First-principles data

## Al4PAs2Sb (space group Pmm2), -0.5% uniaxial strain along [001]
HSE06@PBE results
calculated band gap E<sub>g</sub>: 1.6 eV

## Ti<sub>3</sub>ZrNb<sub>2</sub>N<sub>6</sub> (space group No. 156), cell parameters taken from Hf<sub>3</sub>ZrNb<sub>2</sub>N<sub>6</sub>
DFT (PBEsol) results
calculated band gap E<sub>g</sub>: 0.0 eV

## CsRbPtCl<sub>6</sub> (space group No. 216), P = 6 GPa
GLLB-SC results
calculated band gap E<sub>g</sub>: 2.7 eV

## wurtzite ZnS (space group P63mc)
GW (G₀W₀@PBE) results
calculated band gap E<sub>g</sub>: 3.4 eV
experiment: band gap = 3.87 eV

## InGa<sub>2</sub>AlSe<sub>6</sub> (space group No. 146), -0.8% equibiaxial strain in (0001)
DFT (PBE) results
calculated band gap E<sub>g</sub>: 0.0 eV

## cinnabar CdTe (space group P3221), on the lattice of HgTe
BLYP+D3(BJ) results
calculated band gap E<sub>g</sub>: 0.6 eV
experiment: unstrained CdTe (F-43m): band gap = 1.4 eV (298 K, direct)

## BaRu<sub>2</sub> (space group No. 191)
DFT (PBEsol) results
calculated band gap E<sub>g</sub>: 0.0 eV

## NiCuSn (space group No. 156)
DFT (PBEsol) results
calculated band gap E<sub>g</sub>: 0.0 eV

## InGaSc<sub>2</sub>N<sub>4</sub> (space group No. 160), (0001)-plane biaxial strain: +3%, cell clamped out of plane
DFT (PBE) results
calculated band gap E<sub>g</sub>: 1.0 eV

## GeSiO4 (space group I-4), -2% uniaxial strain along [100]
PBE0@PBE results
calculated band gap E<sub>g</sub>: 7.3 eV

## BaAl<sub>2</sub>ZrO<sub>6</sub> (space group No. 123)
hybrid DFT (HSE06) results
calculated band gap E<sub>g</sub>: 3.1 eV

## Pt2ZnSn (space group F-43m), at 16 GPa
rev-vdW-DF2 results
calculated band gap E<sub>g</sub>: 0.0 eV

## beta-PbF<sub>2</sub>
DFT (PBE) results
calculated band gap E<sub>g</sub>: 4.4 eV
experiment: band gap = 5.0 eV (cubic)

## GaScO<sub>3</sub> (space group No. 167), cell parameters taken from InScO<sub>3</sub>
r2SCANh results
calculated band gap E<sub>g</sub>: 3.8 eV

## GaSe, sheet, +1.5% uniaxial strain in its plane, at right angles to a shortest lattice vector
DFT (PBE) results
calculated band gap E<sub>g</sub>: 1.7 eV

## RuMoCN (space group No. 187)
DFT-LDA results
calculated band gap E<sub>g</sub>: 0.0 eV

## Y<sub>2</sub>GaAlAs<sub>4</sub> (space group No. 8)
HSE06@PBE results
calculated band gap E<sub>g</sub>: 1.1 eV

## cubic spinel ZnGa<sub>2</sub>O<sub>4</sub>
DFT-LDA results
calculated band gap E<sub>g</sub>: 2.5 eV

## B2 ZnRh
DFT-LDA results
calculated band gap E<sub>g</sub>: 0.0 eV

## CaZnGe<sub>2</sub>O<sub>6</sub> (space group No. 123), cell parameters taken from CaZnTi<sub>2</sub>O<sub>6</sub>
DFT (PBE) results
calculated band gap E<sub>g</sub>: 0.0 eV

## V<sub>3</sub>Sb<sub>2</sub>Se<sub>3</sub> (space group No. 189), cell parameters taken from V<sub>3</sub>As<sub>2</sub>Se<sub>3</sub>
DFT-LDA results
calculated band gap E<sub>g</sub>: 0.0 eV

## rock-salt AgCl (space group Fm-3m), started as rocksalt
GW (G₀W₀@PBE) results
calculated band gap E<sub>g</sub>: 2.3 eV
experiment: band gap = 3.2 eV (indirect)

## Zr<sub>3</sub>Ti<sub>2</sub>N<sub>5</sub> (space group No. 12), +2.25% shear deformation between [001] and [010]
revPBE results
calculated band gap E<sub>g</sub>: 0.0 eV

## sinoite (Si<sub>2</sub>N<sub>2</sub>O), -3% equibiaxial strain in (010)
PBE0@PBE results
calculated band gap E<sub>g</sub>: 7.8 eV

## Sn5S3Te2 (space group I4/mmm)
HSEsol results
calculated band gap E<sub>g</sub>: 0.0 eV

## TiSnS4, sheet, +2.4% biaxial strain in its plane
DFT (PBEsol) results
calculated band gap E<sub>g</sub>: 0.2 eV

## HgGa2S4 (space group P1)
DFT (PBEsol) results
calculated band gap E<sub>g</sub>: 1.1 eV
experiment: HgGa2S4 (phase not stated): band gap = 2.84 eV (direct)

## SmMn2Si2 (space group I4/mmm), -3% biaxial strain in the (001) plane, other dimensions held
DFT-LDA results
calculated band gap E<sub>g</sub>: 0.0 eV

## InAlN<sub>2</sub> (space group No. 156), -0.5% axial strain in the [0001] direction
GW (G₀W₀@PBE) results
calculated band gap E<sub>g</sub>: 1.9 eV
experiment: Al0.5In0.5N (alloy, wurtzite, P63mc): optical gap = 2.56 eV (film, sputtered on sapphire, degenerate n-type 10^20-10^21 cm-3, Burstein-Moss shifted)

## SnSiO<sub>4</sub> (space group No. 30)
GW (G₀W₀@PBE) results
calculated band gap E<sub>g</sub>: 4.5 eV

## HfW3O8 (space group Immm), on the lattice of HfTi3O8
DFT (PBE) results
calculated band gap E<sub>g</sub>: 0.0 eV

## KBiHf2O6 (space group P4/mmm)
PBE0@PBE results
calculated band gap E<sub>g</sub>: 4.2 eV